First-principles data

TiPtAl5 [P4/mmm]; r²SCAN; cell volume per atom: 16.3 Å3/atom
ScPtPd6 [P4/mmm]; r²SCAN; density of electronic states g(E) within roughly 0.4 eV on either side of the Fermi level: 1.118 states/eV per atom
SrAg2GeS4 [I222]; r²SCAN; median optical transition energy: 5.886 eV
AuCu3 [P6_3/mmc], substitutional Ag on the Cu site (AgCu), 1 of 18 replaced; N12; density of electronic states g(E) within roughly 0.4 eV on either side of the Fermi level: 0.303 states/eV per atom
Ga3AlP2Sb2 [P3m1], (11-20) surface, 6.1 Å film; PBEsol; IP: 5.05 eV
LuMn2Ge2 [I4/mmm], (100) surface, 7.7 Å film; HSE06; net magnetic moment μ: 1.37 μ_B/atom
In7GaP6As2 [Pm], neutral In vacancy (VIn) (site 7 of 7), 32 atoms per supercell, pure elements as reference; r2SCAN+D4; defect formation energy: 4.14 eV
orthorhombic CuGeO3; PBEsol (remark: not the ground state; doubtful: the cells may be in different spin or electronic states, so their differences needn't come from the stated change); calculated largest energy gap near the Fermi level: 0.341 eV; calculated electronic gap between occupied and empty levels: 0.000 eV [expt.: band gap = 3.5 eV (orthorhombic chain germanate, optical absorption)]
Bi2Te3 [Pnma]; rVV10 (remark: doubtful); average electron effective mass: 0.10 m_0 [expt.: Bi2Te3 (tetradymite, R-3m): electron mass = 0.58 m_e (density-of-states)]
Mg3NiO4 [Cmmm]; HSE06; calculated band gap: 4.95 eV
Cs2SnBr4I2(100) [I4/mmm], 7.9 Å thick film; HISS (remark: doubtful: it includes the strain energy of another functional's geometry); surface formation energy: 0.07 J m⁻²
AgGaP2S6 [C2], sheet, 1 ML; rVV10; enthalpy of formation: -0.33 eV per atom
Zr2TiSe6 [P-31m], sheet, 1 ML; r2SCAN+D3(BJ); EA: 5.29 eV
HfVGe(001) [P4/nmm], 7.2 Å thick film; WC; density of electronic states g(E) within roughly 0.2 eV on either side of the Fermi level: 1.407 states/eV per atom
Mg3WPt12 [P4/mmm], Sn substituting for Mg (site 1 of 2), 1 in 6; PBEsol (remark: doubtful); substitution energy E_sub: 0.42 eV
SrPtGa3 [C2/c], Li substituting for Ga (5-fold site), 1 in 18; LDA; density of electronic states g(E) within roughly 0.4 eV on either side of the Fermi level: 0.371 states/eV per atom